Formula & Symmetry & System & Theory & Remark & Result & experimental value \\
\hline
BeZnS2 & Cm & - & HISS & - & calculated lowest direct bandgap 4.916 eV; direction-averaged hole mass m_h (harmonic mean) 0.484 m0 & - \\
In3B2PAs4 & Imm2 & (100) surface, 7.6 Å film & HISS & doubtful & calculated lowest direct bandgap 0.866 eV & - \\
(100) BeGeN2 surface & Pna2_1 & 7.7 Å slab & HISS & - & calculated lowest direct bandgap 3.290 eV & bulk BeGeN2 (Pmc21): band gap 4.9 eV (powder, diffuse reflectance) \\
strontium selenite (SrSeO3) & P2_1/m & (001)-oriented surface, 18.7 Å slab & WC & - & calculated lowest direct bandgap 3.890 eV & - \\